First-principles data

At the RPBE level, a (100)-oriented FeAlF5 surface [Immm] (d_slab = 5.4 Å) shows a largest single-site spin moment (m_max) of 3.611 Bohr magnetons.

At the PBE+D3(BJ) level, a 2D form of 2H-tin(IV) sulfide (5L) shows a mean NN distance of 2.582 angstrom, a vertical height h between the lowest and highest atoms of 26.21 angstrom and an average interlayer spacing of 5.812 angstrom.

At the DFT-HSE06 level, SnSi5Ge6 [P3m1] shows a calculated largest eigenvalue gap in the neighborhood of the Fermi level of 0.343 eV and a calculated E_LUMO − E_HOMO of 0.343 eV.

According to DFT-PBE, neutral antisite Sn on the Zr sublattice (SnZr) in ZrSnTe [P4/nmm] (relative to the pure elements, supercell of 24 atoms) has an E_f of 2.4 eV.

According to r²SCAN+rVV10, β-zirconium nitride iodide has an electron band mass of 0.84 m0.

According to PW91, a (010)-oriented Al3As2Sb surface [Imm2] (d_slab = 18.8 Å) has an E_vac − E_CBM of 4.3 eV.

According to DFT-r2SCAN, a neutral Si vacancy (VSi) in A15 trimolybdenum silicide [Pm-3n] (supercell of 32 atoms, under silicon-rich conditions) (remark: doubtful: it includes the strain energy of another functional's geometry) has an E_f of 3.4 eV.

At the DFT-PBEsol level, a (010)-oriented MnFeCo2 surface [Imm2] (d_slab = 4.0 Å) shows a spin polarization near the Fermi level of -52.27 % and a largest single-site spin moment (m_max) of 3.312 Bohr magnetons.

According to DFT-PBE, Ge replacing P (GeP) in Al4P3N [P-43m] (1/12 substitution) has a largest single-site spin moment (m_max) of 0.171 Bohr magnetons.

In experiments on BN (hexagonal (h-BN), P63/mmc), the smallest direct gap is 6.45 eV (film, doped, 300 K, photocurrent excitation spectroscopy). According to DFT-HSE06, a 2D form of boron nitride [P-6m2] (layer number N = 1) has a calculated smallest direct gap of 6.118 eV.

At the PBE+D3(BJ) level, WSSe [Cm] shows an a of 25.59 angstrom, a unit-cell edge length b of 3.214 angstrom, a unit-cell parameter c of 5.562 angstrom and a ∠(a, c) of the conventional cell of 102.4 °.

According to DFT-r2SCAN, InAl2GaAs3Sb [Cm] has a density of 4.721 g/cm3, a mean NN distance of 2.500 angstrom, an a of 13.87 angstrom, a unit-cell edge length b of 4.170 angstrom, a unit-cell parameter c of 7.223 angstrom and a ∠(a, c) of the conventional cell of 99.96 °.

At the PET-OMAD-S (machine-learned potential) level, Na3LiH4 [Pm-3m] shows a formation energy per atom of -0.2 eV/atom.

At the r²SCAN+rVV10 level, ScGaO3 [R-3] shows a frequency of the highest optical mode at Γ in the computed cell of 683.9 cm^-1.

According to DFT-PBEsol, a neutral interstitial H atom (H_i) in SnSi2Ge3 [Cm] (relative to the pure elements, supercell of 36 atoms) (remark: doubtful) has an E_f of 1.4 eV.

According to LAK, Sc2BiSbSe4Te2 [Cm] has a direction-averaged hole mass m_h (harmonic mean) of 0.207 m0.

According to DFT-PBEsol, Y2ScInAl8N12 [Cm] has a formation energy per atom of -1.4 eV/atom.

According to DFT-PBEsol, a (11-20)-oriented Mg3ZnS4 surface [R-3m] (d_slab = 9.1 Å) has an E_vac − E_CBM of 3.8 eV.

At the PBE+D3(BJ) level, a 2D form of ZrSn3Se8 [P-3m1] (layer number N = 1) shows a cleaving energy of 0.4 J/m2.

According to rVV10, a (110)-oriented B2 ScRh surface [Pm-3m] (d_slab = 6.8 Å) has a surface energy σ of 1.8 J/m2.

At the DFT-PBEsol level, Pb replacing Ga (PbGa) (site 3 of 3) in InGa3Al2Sb6 [P3m1] (1/9 substitution) shows an a of 4.428 angstrom, a unit-cell parameter c of 21.52 angstrom, an avg. dopant–NN distance (4 neighbors) of 2.922 angstrom and a change in average atomic volume of 1.986 %.

According to MACE-MPA-0 (machine-learned potential), P substituting for Se (next to 4 Zn) in Cd2Zn3Se3Te2 [Cm] (1 in 9) has a ΔE_sub of 1.2 eV.

At the DFT (LDA) level, a (10-10)-oriented wurtzite carborundum surface (H-passivated thin film, t = 13.3 Å) shows an E_vac − E_CBM of 2.6 eV.

According to PET-OMat-S (machine-learned potential), CoNi2B3 [C2/m] has a formation energy per atom of -0.3 eV/atom.

Measurements on Cs2O (R-3m) find a volume of 33.10 Å³/atom (diffraction). At the PET-OMat-S+D3(BJ) (machine-learned potential) level, Cs2O [R-3m] (remark: doubtful: it relaxed to a cell whose proportions differ from the given one's by over 8%) shows an atomic volume of 34 A^3/atom.

According to DFT-PBE, the (100) surface of SiGe [I-4m2] (7.8 Å film, hydrogen-capped) has an E_vac − E_CBM of 3.4 eV.

According to DFT-PBEsol, Pt replacing Pd (PtPd) in PdCd3 [Pm-3m] (1/8 substitution) has a ΔE_sub of 0.2 eV.

At the DFT-PBE level, TiMoAl6 [P4/mmm] (with -1.2% equibiaxial strain applied parallel to (001)) shows a density of states within about 0.4 eV of the Fermi energy of 0.333 states/eV per atom.

According to DFT-PBEsol, N replacing O (NO) in La2YAlO6 [R-3] (8.33% N doping) has a total spin moment per cell of 0.999 Bohr magnetons and a largest single-site spin moment (m_max) of 0.495 Bohr magnetons.

At the DFT-HSE06 level, Te replacing S (TeS) (next to 4 Zn) in HgZn3S2Se2 [Pmm2] (1/8 substitution) shows a calculated largest eigenvalue gap in the neighborhood of the Fermi level of 1.634 eV and a calculated E_LUMO − E_HOMO of 1.634 eV.

According to DFT-r2SCAN, Ga replacing Cd (GaCd) in CdAl2Te4 [I41/amd] (1/4 substitution) (remark: doubtful: the moment doesn't fit the electron count, so bands are partly filled on this k-mesh) has a calculated largest eigenvalue gap in the neighborhood of the Fermi level of 0.305 eV and a calculated E_LUMO − E_HOMO of 0.000 eV.

According to vdW-DF-cx, a (11-20)-oriented ScAlN2 surface [R3m] (d_slab = 9.7 Å) (remark: doubtful: it includes the strain energy of another functional's geometry) has a surface energy σ of 1.8 J/m2.